Simulation summary

[PBEsol] Mn3Fe2Co2 (R3m), (11-20) surface, 4.8 Å film (remark: doubtful): magnetic moment per atom = 0.38 μB per atom
[r2SCAN] Co2B (I4/mcm): magnetic moment per atom = 0.88 μB per atom; vs expt.: saturation moment per atom 0.5222 μB (single crystal, easy-axis spontaneous magnetization from Arrott-Belov plots)
[PBEsol] F6 Mn1 Na1 Rb2, slab model of the (100) surface, thickness ~12 Å, Cl replacing the outermost F atoms: magnetic moment per atom = 0.40 μB per atom
[HISS] Co2NiCu2 (I4mm), (110) surface, 3.5 Å film (remark: doubtful: the cells may be in different spin or electronic states, so their differences needn't come from the stated change): magnetic moment per atom = 0.95 μB per atom